AgMg2GaTe4 [No. 82]
functional: HSE
volume: 32 Å³ per atom

Sr2CrMoO6 [Fm-3m]
functional: r²SCAN
volume: 12 Å³ per atom

L12 TiZn3 [No. 221], spin-unpolarized
functional: r²SCAN
volume: 15 Å³ per atom
measured: TiZn3 (Pm-3m): volume 15.20 Å³/atom (diffraction)

Ti4GeN2 [P63/mmc]
functional: r²SCAN
volume: 13 Å³ per atom